Calculated properties

| compound | space group | case | measured | method | remark | volume per atom [Å³ per atom] |
|---|---|---|---|---|---|---|
| MnFe2CoNi8 | Pmm2 | +2.4% axial strain in the [010] direction | - | MEAM (force field) | - | 11.3 |
| Li2S | P63/mmc | - | Li2S (Fm-3m): volume 15.62 Å³/atom (diffraction) | SevenNet-l3i5 (machine-learned potential) | - | 14.3 |
| HfTiSiGe | Pm | - | - | DFT-LDA | - | 15.9 |
| pre-perovskite PbTiO3 | I4/m | under biaxial strain of +3% in the (001) plane | unstrained PbTiO3 (I4/m): volume 14.65 Å³/atom (293 K, diffraction) | DFT (PBE) | - | 16.0 |
| HfTa3Cr2C6 | C2 | antiferromagnetic order between adjacent (001) planes | - | DFT (PBEsol) | - | 10.5 |
| hexagonal K3Sb | - | - | volume 42.02 Å³/atom (diffraction) | PET-OMAD-S (machine-learned potential) | - | 41.7 |
| GeSiO4 | P21 | - | - | MACE-MPA-0 (machine-learned potential) | - | 15.9 |
| TiNb3Co8 | P-4m2 | - | - | MACE-MPA-0 (machine-learned potential) | - | 12.7 |
| HgZnS2 | R3m | -0.8% biaxial strain in the (11-20) plane | - | DFT (PBE) | - | 23.3 |
| WC | P63mc | - | WC (P-6m2): volume 10.32 Å³/atom (diffraction) | DFT (PBEsol) | - | 12.5 |
| PdFe2 | P63/mmc | - | - | DFT (PBEsol) | - | 12.9 |
| Ga4PAs2Sb | P3m1 | - | - | r2SCAN meta-GGA | - | 23.6 |
| Z phase (NbCrN) | - | - | volume 11.36 Å³/atom (diffraction) | rev-vdW-DF2 | - | 11.2 |
| zinc-blende InP | F-43m | +2% biaxial strain in the (001) plane | unstrained InP (F-43m): volume 25.03 Å³/atom (diffraction) | DFT (PBE) | - | 26.9 |
| SiSn | I-4m2 | - | - | DFT (PBE) | - | 21.9 |
| PtNi | P4/nmm | - | - | PET-OMat-S (machine-learned potential) | - | 13.3 |
| A15 V3Pb | Pm-3n | - | volume 15.04 Å³/atom (diffraction) | rVV10 | - | 16.1 |
| wurtzite AlP | P63mc | - | - | DFT-LDA | - | 20.0 |
| TaSiC2 | Pm | under biaxial strain of +1% in the (001) plane | - | MACE-MPA-0 (machine-learned potential) | - | 12.4 |
| Pb2SeTe | R-3m | - | - | DFT (PBE) | - | 33.0 |
| NbWSi4 | C2/m | +0.75% axial strain in the [010] direction | - | PET-OMAD-S (machine-learned potential) | - | 13.9 |
| LiCdH2 | P4/mmm | under an applied pressure of 10 GPa | - | r2SCAN meta-GGA | - | 10.1 |
| ZrTi3Si4 | Pmm2 | - | - | SevenNet-l3i5 (machine-learned potential) | doubtful: it relaxed to a cell whose proportions differ from the given one's by over 8% | 16.0 |
| Ca6ZnCoTi2O12 | R32 | - | - | SevenNet-l3i5 (machine-learned potential) | - | 12.4 |